{"compound": "monoclinic In3Ga2Sb5", "space_group": "Cm", "system": "+1.2% uniaxial strain along [100]", "method": "r2SCAN", "longest center-to-vertex distance in the Ga coordination polyhedron [angstrom]": 2.706}
{"compound": "tetragonal GaAlSb2", "space_group": "P-4m2", "system": "-3% biaxial strain in the (001) plane, other dimensions held", "method": "PBE", "strain-induced change in total energy [meV/atom]": 20.20, "average in-plane stress (tensile positive) [GPa]": -3.767}
{"compound": "α-silicon nitride", "method": "PET-OMAD-S (machine-learned potential)", "average volume per atom [Å³/atom]": 10.5, "measured": "volume = 10.49 Å³/atom (diffraction)"}
{"compound": "CdO", "space_group": "Fm-3m", "system": "at 12 GPa", "method": "WC", "remark": "doubtful", "density of electronic states g(E) within roughly 0.2 eV on either side of the Fermi level [states/eV per atom]": 0.034}
{"compound": "α-AuO2F6", "system": "at 4 GPa", "method": "r2SCAN+D3(BJ)", "longest center-to-vertex distance in the O coordination polyhedron [angstrom]": 1.163, "(V − V0)/V0 [%]": -10.24}
{"compound": "tetragonal Y2InN3", "space_group": "I4/mmm", "method": "PET-OMAD-S (machine-learned potential)", "lowest optical phonon frequency at Γ (imaginary shown as negative) [cm^-1]": 109.7}
{"compound": "tetragonal BaPbNb2O6", "space_group": "P4/mmm", "method": "PBE", "remark": "doubtful: it includes the strain energy of another functional's geometry", "E_f [eV/atom]": -2.40}
{"compound": "tetragonal HfTiZr2O8", "space_group": "I-42m", "method": "PBE", "directional harmonic mean hole mass ⟨1/mh*⟩⁻¹ [m_0]": 1.585}
{"compound": "MgGeN2", "space_group": "P21/c", "system": "-2% biaxial strain in the (010) plane", "method": "PBEsol", "average volume per atom [Å³/atom]": 12.3}
{"compound": "Fe", "space_group": "Fm-3m", "method": "LDA (VWN)", "remark": "doubtful", "density of electronic states g(E) within roughly 0.2 eV on either side of the Fermi level [states/eV per atom]": 1.644, "avg. Fermi velocity vF [10⁵ m/s]": 3.732}
{"compound": "rhombohedral Sn2Si3Ge5", "space_group": "R3m", "method": "PBE", "average volume per atom [Å³/atom]": 25.0}
{"compound": "tetragonal Mn2FePd", "space_group": "P4/mmm", "method": "PBEsol", "total magnetic moment per atom [μ_B/atom]": 1.97}